Calculated properties

(10-10) VN surface in P6_3/mmc, hexagonal, 4.8 Å film by r²SCAN → E_vac − E_F 4.38 eV; vs expt.: VN (Fm-3m): work function = 3.56 eV
graphite (C) in P6_3/mmc, hexagonal, 2D sheet, 4 layers by vdW-DF-cx (remark: doubtful) → E_vac − E_F 4.61 eV; vs expt.: C (P63/mmc): work function = 4.8 eV (film, 7 layers, Kelvin probe force microscopy in ultra-high vacuum)
Mo, (110) film, about 9 Å thick, with Ti for the outermost Mo by GGA-PBE → E_vac − E_F 4.58 eV
(11-20) AlB2P3 surface in P3m1, trigonal, 5.1 Å film by HSEsol (remark: doubtful: the run may have ended in a false, metastable or unconverged electronic or spin state) → E_vac − E_F 5.68 eV
BiAs, (100) film, about 11 Å thick by PBE+D3(BJ) → E_vac − E_F 4.23 eV
W2Mo in Cmme, (110) surface, 5.1 Å film by r²SCAN → E_vac − E_F 4.30 eV
(100) CaPd2Ge2 surface in I4/mmm, tetragonal, 4.3 Å film by r²SCAN → E_vac − E_F 4.05 eV
(100) TiRuO4 surface in P-42_1m, tetragonal, 9.3 Å film by r²SCAN → E_vac − E_F 6.48 eV
(110) AuAlGa surface in F-43m, cubic, 10.6 Å film by r²SCAN+D3(BJ) → E_vac − E_F 4.63 eV
Ta2PdSe6 in C2/m, monoclinic, 2D sheet, 1 layer by DFT-LDA → E_vac − E_F 5.40 eV
(110) NaAuPb surface in Fmmm, orthorhombic, 7.3 Å film by GGA-PBEsol → E_vac − E_F 3.44 eV
(10-11) GeSb2Te4 surface in R-3m, rhombohedral, 3.7 Å film by GGA-PBEsol → E_vac − E_F 4.89 eV
(11-20) ordered Ta0.5Nb0.5C surface in R-3m, rhombohedral, 7.9 Å film by GGA-PBEsol → E_vac − E_F 3.99 eV
(100) Sr4As2O surface in I4/mmm, tetragonal, 12.0 Å film by GGA-PBE → E_vac − E_F 2.71 eV
(010) PdPt5Ge3 surface in Amm2, orthorhombic, 11.8 Å film by GGA-PBEsol → E_vac − E_F 5.16 eV
(001) rock-salt NbC surface in Fm-3m, cubic, 17.9 Å film by r²SCAN → E_vac − E_F 3.61 eV; vs expt.: NbC (Fm-3m): work function = 3.8 eV
(111) Ru2P surface in Fm-3m, cubic, 15.8 Å film by DFT-LDA → E_vac − E_F 4.97 eV
L10 AuAg in P4/mmm, (101) surface, 7.2 Å film by PW91 → E_vac − E_F 4.77 eV
NbMoS4 in C2/m, monoclinic, 2D sheet, 1 layer by DFT-LDA → E_vac − E_F 6.24 eV
(100) TaMoN surface in P4/nmm, tetragonal, 4.6 Å film by r²SCAN → E_vac − E_F 4.11 eV
(010) FeNi3B4 surface in Amm2, orthorhombic, 5.7 Å film by r²SCAN (remark: doubtful) → E_vac − E_F 4.91 eV
Ni, (0001) film, about 8 Å thick, with Cu for the outermost Ni by WC → E_vac − E_F 5.14 eV
(010) WSiGe surface in Pmmn, orthorhombic, 8.1 Å film by GGA-PBEsol → E_vac − E_F 4.53 eV
delta′-Ti2N in I41/amd, (001) surface, 8.8 Å film by GGA-PBEsol → E_vac − E_F 3.61 eV